Simulation summary

When CuPd3Mg4 in No. 166 is calculated with r2SCAN meta-GGA, the volume is 16 Å³ per atom. We ran r2SCAN meta-GGA on BeCu2SiTe4 in No. 82 and found that its volume is 25 Å³ per atom. When Mn5B6 in No. 65 is calculated with r2SCAN meta-GGA, the volume is 8 Å³ per atom. When Zn5Hf3 in No. 63 is calculated with r2SCAN meta-GGA, the volume is 17 Å³ per atom. We ran r2SCANh on MgB2O4 in No. 15 and found that its volume is 8 Å³ per atom. We ran r2SCAN+rVV10 on TlRbGeS3 in No. 12 and found that its volume is 28 Å³ per atom. We ran r2SCAN+rVV10 on Cd2BaP2 in No. 164 and found that its volume is 25 Å³ per atom. When MnAgF6 in No. 2 is calculated with r2SCAN+U, the volume is 13 Å³ per atom. We ran r2SCAN meta-GGA on YO2H in No. 11 and found that its volume is 11 Å³ per atom. When AuSrBaN in No. 63 is calculated with r2SCAN meta-GGA, the volume is 25 Å³ per atom. We ran r2SCAN meta-GGA on Ca3AsCl3 in No. 221 and found that its volume is 27 Å³ per atom. When Ag2Y3 in No. 127 (ISPIN = 1) is calculated with r2SCAN meta-GGA, the volume is 26 Å³ per atom. We ran r2SCAN meta-GGA on Fe2Ir in I4/mmm and found that its volume is 13 Å³ per atom. We ran r2SCAN+rVV10 on Ca2AsI in No. 166 and found that its volume is 30 Å³ per atom. Experiment gives Ca2AsI (R-3m) a volume of 31.10 Å³/atom (diffraction). We ran r2SCAN meta-GGA on rock-salt RbF in Fm-3m and found that its volume is 22 Å³ per atom. Experimentally, it has a volume of 22.43 Å³/atom (diffraction). We ran r2SCAN+rVV10 on SnAg2K2Se4 in No. 13 and found that its volume is 27 Å³ per atom. Experiment gives it a volume of 27.74 Å³/atom (diffraction). We ran r2SCAN meta-GGA on Ga5Hf3 in No. 63 and found that its volume is 17 Å³ per atom. We ran r2SCAN meta-GGA on K2Hg3F8 in C2/m and found that its volume is 19 Å³ per atom. When Mg4CdO5 in C2/m is calculated with r2SCAN meta-GGA, the volume is 10 Å³ per atom. We ran r2SCAN meta-GGA on MnZnS2 in No. 156 and found that its volume is 21 Å³ per atom. We ran r2SCAN+rVV10 on YSb3Se6 in No. 11 and found that its volume is 28 Å³ per atom. We ran r2SCAN meta-GGA on inverse spinel In2MgO4 in No. 74 and found that its volume is 13 Å³ per atom. When Co3La2 in No. 64 is calculated with r2SCAN meta-GGA, the volume is 20 Å³ per atom. Experiment gives it a volume of 19.59 Å³/atom (diffraction). When FeTc3Sc2 in No. 194 is calculated with r2SCAN meta-GGA, the volume is 16 Å³ per atom.